DFT (PBEsol) run on BaMnPAs (I4/mmm), +1.6% biaxial strain in the (110) plane, other dimensions held finished: mean NN distance = 2.706 Å, shortest Ba–X distance (X in the first shell) = 3.345 Å, longest center-to-vertex distance in the Ba coordination polyhedron = 3.949 Å
GLLB-SC run on hexagonal C2HfSi (P63mc), P = 7.5 GPa finished: calculated bandgap energy = 2.00 eV
DFT (PBEsol) run on CuSnO2, sheet, -0.75% biaxial strain in its plane (remark: doubtful) finished: electron work function = 5.03 eV
r2SCAN meta-GGA run on ZrSiC2 (P3m1), -1.6% biaxial strain in the (0001) plane finished: cell volume per atom = 13.0 Å³/atom
DFT (PBEsol) run on monoclinic Co3HfSi4 (Pm) (remark: doubtful: it includes the strain energy of another functional's geometry) finished: E_f = -0.56 eV per atom
DFT-LDA run on tetragonal silicon diselenide (I-42d) finished: calculated bandgap energy = 2.31 eV; vs measured: SiSe2 (phase not stated): band gap 2.4 eV
DFT-LDA run on monoclinic SnTe3Tl2 (C2/m) finished: modulus of rigidity (Hill average) = 8.98 GPa, Young's modulus E in the Hill approximation = 24.35 GPa, νH = 0.355, longitudinal sound speed in the polycrystalline material = 2.296 km/s, transverse elastic wave velocity in the polycrystal = 1.088 km/s, ΘD (elastic) = 113.4 K
r2SCAN meta-GGA run on orthorhombic Fe4O12STe (Cmmm) (remark: doubtful: it includes the strain energy of another functional's geometry) finished: E_f = -1.17 eV per atom
RPBE run on orthorhombic ordered LaW0.5Mo0.5N3 (Pmm2) (remark: doubtful: it includes the strain energy of another functional's geometry) finished: E_f = -0.98 eV per atom
DFT (PBEsol) run on MoNbN2 (P4/mmm) finished: cell volume per atom = 10.2 Å³/atom
PW91 run on Sc3AlN4 (R-3m), +1.5% biaxial strain in the (10-10) plane finished: calculated Eg^dir = 1.436 eV
DFT-LDA run on IrSn2 (Fm-3m), at 3 GPa finished: density of states N(E) averaged over approximately EF ± 0.2 eV = 0.408 states/eV per atom, average Fermi velocity = 7.909 10⁵ m/s
DFT (PBE) run on orthorhombic AsBiGaIn (Pmm2), in the InGaAsSb lattice finished: modulus of rigidity (Hill average) = 19.61 GPa, Young's modulus E in the Hill approximation = 52.27 GPa
PBE0 run on trigonal Hf2Se6Zr (P-3m1), -2.4% isotropic strain within the (0001) plane (remark: doubtful: the step to a band edge, which was taken from another method's bands, may not hold here) finished: calculated Eg^dir = 2.317 eV
r2SCAN meta-GGA run on cubic niobium phosphide (F-43m) finished: density of states N(E) averaged over approximately EF ± 0.2 eV = 1.010 states/eV per atom, average Fermi velocity = 3.140 10⁵ m/s
Tersoff (force field) run on trigonal ordered Si0.5Ge0.5 (P-3m1) finished: softest optical mode frequency at q = 0 (negative if unstable) = 86.00 1/cm
DFT (PBEsol) run on ScAl3N4 (P3m1), at 4 GPa finished: cell volume per atom = 11.1 Å³/atom
r2SCAN meta-GGA run on hexagonal platinum digermanide (P6/mmm) finished: density of states N(E) averaged over approximately EF ± 0.2 eV = 0.662 states/eV per atom, average Fermi velocity = 6.360 10⁵ m/s, energy per atom referenced to the Pnnm structure = 733.5 meV/atom
DFT (PBE) run on purple plague (AuAl2), ε = +1.6% along [001], all other strain components zero finished: density of states N(E) averaged over approximately EF ± 0.2 eV = 0.310 states/eV per atom, average Fermi velocity = 10.81 10⁵ m/s, strain energy per atom = 1.858 meV/atom, uniaxial normal stress (compression negative) = 2.025 GPa
DFT (PBE) run on rhombohedral HfLi2O6W (R3) finished: E_f = -2.58 eV per atom
DFT (PBE) run on tetragonal Ge5Si (I-4m2) finished: cell volume per atom = 23.4 Å³/atom
PET-MAD-S 1.6 (machine-learned potential) run on 4H-SiC (P63mc), at 2 GPa finished: cell volume per atom = 10.3 Å³/atom; vs measured: SiC (51-layer polytype, R3m) at ambient pressure: volume 10.34 Å³/atom (diffraction)
DFT-LDA run on tetragonal Ba2CuHgO4 (P4/mmm), -1.5% isotropic strain within the (001) plane finished: strain perpendicular to the (001) plane = 1.174 %
DFT (PBEsol) run on Mg2CdZnO4 (P4/mmm) finished: softest optical mode frequency at q = 0 (negative if unstable) = 110.0 1/cm
PBE+D3(BJ) run on rhombohedral Al2NP (R3m) finished: E_f = -0.69 eV per atom
PET-OMat-S (machine-learned potential) run on hexagonal ordered Hf0.5Zr0.5 (P-6m2), -3% isotropic strain within the (0001) plane (remark: without LO-TO splitting) finished: highest Γ-point phonon frequency = 114 1/cm
PBE+D3(BJ) run on monoclinic ordered W0.5Mo0.5STe (Pm) finished: cell volume per atom = 21.9 Å³/atom
DFT (PBE) run on orthorhombic C3NTa4 (Fmm2), [100], [010] shear strain component = +2.25% finished: Fermi-level density of states = 0.614 states/eV per atom, shear stress τ = 2.636 GPa
MACE-MPA-0+D3(BJ) (machine-learned potential) run on HfZr3O8 (Cm) finished: bulk modulus B0 = 157 GPa
PET-OMAD-S (machine-learned potential) run on cubic C3Si5 (P-43m) finished: E_f = 0.13 eV per atom
MACE-MPA-0 (machine-learned potential) run on tetragonal Ga2LaO6Y (P4/mmm) finished: single-crystal elastic constant C44 = 93.61 GPa
DFT (PBEsol) run on tetragonal CoNiSb2 (P4mm) finished: density of states N(E) averaged over approximately EF ± 0.2 eV = 0.776 states/eV per atom, average Fermi velocity = 3.239 10⁵ m/s